Calculated properties

formula	symmetry	case	functional	remark	result	experiment
monoclinic Cd5S3Se2	Cm, monoclinic	-	DFT (r2SCAN)	-	volume 27 Å³ per atom	-
alpha-TiCl3	-	nanosheet, 1 layer thick	PET-OMat-S (machine-learned potential)	doubtful: it includes the strain energy of another functional's geometry	formation energy -1.8 eV per atom	-
cubic NbCo2	Fd-3m, cubic	neutral vacancy on the Co sublattice, 24-atom supercell, Co-rich conditions	DFT (PBEsol)	-	formation energy 2.3 eV	-
rhombohedral MgSiN2	R3m, rhombohedral	(11-20) surface, 4.6 Å thick film	DFT (PBE)	-	mean distance to the nearest neighbour 1.768 Å; distance between the film's outermost nuclei 3.545 Å; shortest distance between two atoms 1.635 Å	-
berndtite (SnS2)	P-3m1, trigonal	N replacing S, 1-in-18 doping, with +1.6% equibiaxial strain parallel to (0001)	HSE06@PBE	-	calculated gap between filled and empty levels 1.262 eV; net spin moment of the cell 1 μB; largest spin moment on one atom 0.276 μB	-
tungstenite (WS2)	P63/mmc, hexagonal	nanosheet, 2-layer slab	rev-vdW-DF2	-	mean distance to the nearest neighbour 2.417 Å; height between the outermost atoms 9.378 Å; mean spacing of the layers 6.223 Å	-
2H-MoTe2	P63/mmc	under -2% of biaxial strain in the (0001) plane	r2SCAN+rVV10	-	calculated widest gap near the Fermi level 0.768 eV; calculated gap between filled and empty levels 0.768 eV	unstrained MoTe2 (P63/mmc): band gap = 1.0 eV (single crystal, resistivity versus temperature)
CaHgAs	P-62m	-	DFT (PBEsol)	-	lattice constant a 7.618 Å; lattice constant c 4.220 Å; density 7.413 g/cm³; mean distance to the nearest neighbour 2.937 Å; mean distance from As to its 9 nearest neighbours 3.013 Å	-
monoclinic Y6TaNbO14	C2/m, monoclinic	-	MACE-MPA-0+D3(BJ) (machine-learned potential)	-	elastic Debye temperature 545.9 K	-
FeAl	Pm-3m	(110) surface, 6.1 Å film	DFT (PBE)	-	net magnetic moment 0.8 μB per atom	-
monoclinic Ba2LaTaO6	C2/m, monoclinic	-	DFT (PBEsol)	-	calculated widest gap near the Fermi level 3.582 eV; calculated gap between filled and empty levels 3.582 eV	-
monoclinic Y4AsO4Cl	P2/m, monoclinic	-	SevenNet-l3i5+D3(BJ) (machine-learned potential)	-	shear modulus (Hill average) 45.76 GPa; Young's modulus (Hill average) 120.0 GPa; Poisson's ratio (Hill average) 0.312	-
tetragonal Hf3TiO8	I-42m, tetragonal	-	hybrid DFT (HSE06)	-	calculated band gap 5.1 eV	-
o-SiP	-	-	PBE+D3(BJ)	-	volume 20 Å³ per atom	volume = 20.64 Å³/atom (293 K, diffraction)
tetragonal Ca2VTaO6	P4/mmm, tetragonal	-	DFT (PBE)	-	calculated band gap 0.0 eV	-
orthorhombic Mn2RuPtP2	Pmn21, orthorhombic	Co replacing Mn (3-fold site), x_Co = 25%	DFT (r2SCAN)	-	density of states within about 0.4 eV of the Fermi level 0.344 states/eV per atom; spin polarisation near the Fermi level -16.98 %; net spin moment of the cell 10.78 μB; largest spin moment on one atom 3.393 μB	-
rhombohedral CdZnSeS	R3m, rhombohedral	-	Stillinger-Weber (force field)	-	volume 24 Å³ per atom	-
monoclinic In6Te2Se3S	Cm, monoclinic	-	PBE+D3(BJ)	-	calculated smallest direct gap 0.319 eV	-
hexagonal Ag3As	P63cm, hexagonal	neutral vacancy on the As sublattice, 24-atom supercell, Ag-rich conditions	DFT (PBEsol)	-	formation energy 0.9 eV	-
WMoSi4	C2/m	(110) surface, 8.9 Å film	RPBE	-	density of states within about 0.2 eV of the Fermi level 0.477 states/eV per atom	-
orthorhombic W2RuIrO8	Cmm2, orthorhombic	neutral vacancy on the O sublattice (site 1 of 4), 24 atoms/cell	DFT (PBEsol)	doubtful	density of states within about 0.4 eV of the Fermi level 0.377 states/eV per atom	-
hexagonal HfWN2	P-6m2, hexagonal	-	DFT (PBE)	-	lattice constant a 2.947 Å; lattice constant c 5.901 Å	-
tetragonal SrSnO3	I4/mcm, tetragonal	-	SevenNet-0 (machine-learned potential)	-	volume 14 Å³ per atom	SrSnO3 (Pnma): volume = 13.07 Å³/atom (diffraction)
orthorhombic Si3C	Imm2, orthorhombic	neutral vacancy on the C sublattice, 40 atoms/cell	DFT (PBEsol)	-	density of states within about 0.4 eV of the Fermi level 0.148 states/eV per atom	-